r²SCAN gives Li2ZrN2 (P-3m1) (+0.8% biaxial strain in the (0001) plane) a calculated smallest direct gap of 2.862 eV. PBEsol predicts that LaSi$_{2}$Ge$_{2}$ (P-3m1) has a resistivity ρ at 300 K of 32.4 μΩ·cm. PET-OMAD-S (machine-learned potential) gives Cd$_{4}$SeS$_{3}$ (P-43m) a bulk elastic modulus of 58 GPa. PBEsol gives B20 CoSi (at 4.5 GPa) an isotropic aggregate V$_{P}$ of 7.984 km s⁻¹, an aggregate shear-wave velocity V$_{S}$ of 4.418 km s⁻¹ and a Debye temperature from elastic wave velocities of 672.2 K. As measured, CoSi (P213) at ambient pressure has a Debye temperature of 510 K (calorimetric). WC predicts that NaAg$_{2}$ (Fd-3m) has a calculated energy gap of 0.00 eV. Experiment gives it a band gap of 0 eV (a metal, no gap). PBEsol predicts that Ti$_{3}$AlB (Pm-3m) (on the lattice of Ti3AlC) has a DOS near E$_{F}$ (about ±0.2 eV) of 0.549 states/eV per atom, a polarization-averaged intraband plasma energy of 3.486 eV and a bulk resistivity × MFP, directional mean of 14.00 10⁻¹⁶ Ω m². PBEsol predicts that fluorite-type SrCl2 (Fm-3m) has a softest optical mode frequency at q = 0 (negative if unstable) of 143.3 cm-1, a mean κ$_{lat}$ (T = 300 K) of 2.918 W/(m·K) and an orientation-averaged phonon thermal conductivity at room temperature for isotopically pure material of 2.941 W/(m·K). When it is measured, the thermal conductivity is 2.3 W/(m K) (300 K). PBEsol gives β′-MgAg a DOS near E$_{F}$ (about ±0.2 eV) of 0.286 states/eV per atom, an average band velocity magnitude at E$_{F}$ of 12.86 10⁵ m/s, a G$_{H}$ of 30.56 GPa, an E$_{VRH}$ of 80.37 GPa, a C$_{11}$ of 88.55 GPa and a C$_{12}$ of 64.31 GPa. When it is measured, the C11 is 85.35 GPa (beta', single crystal, 200 K) and the C12 is 56 GPa (B2, single crystal, 298 K). PBEsol gives CsAu (Pm-3m) (-2.4% biaxial strain in the (110) plane) a crystallographic density D$_{x}$ of 7.926 g cm⁻³, a mean nearest-neighbour (NN) spacing of 3.507 angstrom, a shortest Au–neighbor distance in the first coordination shell of 3.507 angstrom, a largest Au–ligand distance in the first coordination shell of 3.602 angstrom and a lattice strain perpendicular to the (110) planes of 1.531 %. Experiment gives unstrained CsAu (CsCl type, Pm-3m) a density of 7.065 g/cm³. PET-OMat-S (machine-learned potential) predicts that VSi$_{3}$ (I4/mmm) (remark: doubtful: the cell is unstable against strain in DFT) has a C$_{11}$ of 23.60 GPa, a C$_{12}$ of 252.1 GPa, a C$_{13}$ of 69.76 GPa, a C$_{33}$ of 185.7 GPa and a C$_{44}$ of -21.96 GPa. r²SCAN predicts that antifluorite K$_{2}$Te (+2% uniaxial strain along [001]) has a ΔE vs. the undeformed cell of 1.022 meV/atom and a stress along the uniaxial loading direction (positive for tension) of 0.379 GPa. PBEsol predicts that Cu (Fm-3m) (-0.8% biaxial strain in the (001) plane) has a resistivity ρ at 300 K of 1.7 μΩ·cm. Experiment gives unstrained Cu (Fm-3m) a resistivity of 1.724 μΩ cm (293 K). PBEsol predicts that cubic ZnSe (-1% uniaxial strain along [001]) has a mean κ$_{lat}$ (T = 300 K) of 19.62 W/(m·K), a lattice thermal conductivity perpendicular to the c axis at room temperature of 19.63 W/(m·K), a phonon thermal conductivity along the c-axis at room temperature of 19.61 W/(m·K) and an orientation-averaged phonon thermal conductivity at room temperature for isotopically pure material of 20.64 W/(m·K). As measured, unstrained ZnSe (F-43m) has a thermal conductivity of 0.19 W/(cm K) (298 K) and a thermal conductivity of 0.19 W/(cm K) (300 K, lattice part). PBEsol predicts that cubic Laves phase LaAl2 (Fd-3m) has an average volume per atom of 21.8 Å3/atom. PBEsol gives CuRu$_{3}$Al$_{2}$ (P-3m1) an average volume per atom of 12.9 Å3/atom. PET-OMAD-S (machine-learned potential) predicts that A15 V$_{3}$Sn (remark: without LO-TO splitting) has a top zone-centre optical mode of 259 cm-1.